Simulation summary

| Compound | Symmetry | Method | Remark | Highest Γ-point phonon frequency [cm-1] | observed |
|---|---|---|---|---|---|
| trigonal Rb₂ZrF₆ | P3̄m1, trigonal | revTPSS | without LO-TO splitting | 562 | - |
| EuF2 | Fm-3m | optB86b-vdW | without LO-TO splitting | 281 | - |
| rhombohedral Sn₄As₃ | R3̄m, rhombohedral | PET-OMat, harmonic, on a structure that the potential relaxed and DFT didn't | without LO-TO splitting | 153 | Sn4As3 (R3m): highest zone-centre phonon 178 cm⁻¹ (single crystal, polarized Raman) |
| tetragonal SrFe₂As₂ | I4/mmm, tetragonal | vdW-DF-cx | without LO-TO splitting | 302 | highest zone-centre phonon 264 cm⁻¹ (tetragonal ThCr2Si2 type, 300 K, polarized Raman scattering) |
| cubic NiO | - | vdW-DF3-opt2 | without LO-TO splitting | 356 | highest zone-centre phonon 399 cm⁻¹ (at room temperature, by infrared reflectivity, on a single crystal) |
| alpha-MoO₃ | - | BLYP | it relaxed far from the starting structure; without LO-TO splitting | 1003 | highest zone-centre phonon 996 cm⁻¹ (orthorhombic alpha, 300 K, micro-Raman) |
| monoclinic FePS₃ | C2/m, monoclinic | vdW-DF2 | without LO-TO splitting | 501 | highest zone-centre phonon 580 cm⁻¹ (at room temperature, by Raman scattering, on a single crystal) |
| 211 MAX phase Ta₂AlC | - | optB86b-vdW | without LO-TO splitting | 668 | - |